{"compound": "Mg1 O2 Zn1", "space_group": "R3m, No. 160", "system": "(0001) in-plane biaxial strain of +0.8%", "method": "rigid-ion Morse (force field)", "volume [Å³ per atom]": 12.0}
{"compound": "S7 Te1 W4", "space_group": "P3m1, No. 156", "method": "PET-OMAD-S+D3(BJ) (machine-learned potential)", "volume [Å³ per atom]": 17.3}
{"compound": "Fe2 La1 Si2", "space_group": "I4/mmm, No. 139", "method": "SevenNet-l3i5 (machine-learned potential)", "volume [Å³ per atom]": 16.3}
{"compound": "Cd1 Mg2 O4 Zn1", "space_group": "P4/mmm, No. 123", "method": "PBEsol", "volume [Å³ per atom]": 10.7}
{"compound": "Fe1 Ni6 Pt1", "space_group": "Fm3̄m, No. 225", "system": "-4.5% uniaxial strain parallel to [111]", "method": "PBEsol", "volume [Å³ per atom]": 11.0}
{"compound": "Ag2 Nb4 O11", "space_group": "C2/m, No. 12", "method": "PBEsol", "volume [Å³ per atom]": 13.5, "observed": "Ag2 Nb4 O11 (Cc): volume = 12.12 Å³/atom (diffraction)"}
{"compound": "Mg2 O3 Zn1", "space_group": "P3m1, No. 156", "system": "(0001) in-plane biaxial strain of -1.6%", "method": "r2SCAN", "volume [Å³ per atom]": 11.6}
{"compound": "hexagonal close-packed ruthenium", "system": "(0001) in-plane biaxial strain of +0.75%", "method": "r2SCAN", "volume [Å³ per atom]": 13.7, "observed": "unstrained Ru (P63/mmc): volume = 13.55 Å³/atom (diffraction)"}
{"compound": "Ba3 O9 Sn2 Ti1", "space_group": "P4/mmm, No. 123", "system": "(100) in-plane biaxial strain of -1.6%", "method": "PBEsol", "volume [Å³ per atom]": 13.2}
{"compound": "P4 Tl1 Y3 Zn1", "space_group": "P4̄3m, No. 215", "method": "PBE", "volume [Å³ per atom]": 30.2}
{"compound": "InBPAs", "space_group": "P3m1", "method": "PBEsol", "volume [Å³ per atom]": 19.1}
{"compound": "C1 N2 Nb2 V1", "space_group": "I4mm, No. 107", "method": "PBE", "volume [Å³ per atom]": 10.4}
{"compound": "Si5 Sn1", "space_group": "P3m1, No. 156", "system": "(0001) in-plane biaxial strain of -2.4%", "method": "GFN1-xTB (tight binding)", "volume [Å³ per atom]": 22.7}
{"compound": "Ga4 P3 Sb1", "space_group": "Amm2, No. 38", "method": "GFN1-xTB (tight binding)", "volume [Å³ per atom]": 23.9}
{"compound": "6H-germanium carbide", "system": "initialized in form 2 of P63mc", "method": "LDA", "volume [Å³ per atom]": 11.6}
{"compound": "Li2 Mn1 O8 Ta3", "space_group": "R3m, No. 160", "method": "PBEsol", "volume [Å³ per atom]": 11.3}